DFT results

When CsAgTe (Pmma) is calculated with r2SCAN+rVV10, the volume is 40 Å³/atom. When Cr4Sn3Ge(PO4)8 (Cm, #8) is calculated with r2SCAN+U, the volume is 12 Å³/atom. We ran r2SCAN+rVV10 on HgBiSb (C2/m, #12) and found that its volume is 30 Å³/atom. When Ag8Bi7VF32 (I4/mmm, #139) is calculated with r2SCAN0, the volume is 15 Å³/atom. We ran HSE06 on Hg2ZnTe3 (Cc) and found that its volume is 33 Å³/atom. We ran r2SCAN on CoIr (P-6m2) and found that its volume is 13 Å³/atom. We ran r2SCAN on Ta4BeGe (P4/mcc, #124) and found that its volume is 16 Å³/atom. We ran r2SCAN+rVV10 on Ca5Zr3F22 (P21212, #18) and found that its volume is 12 Å³/atom. In the lab, it shows a volume of 12.21 Å³/atom (296 K, diffraction).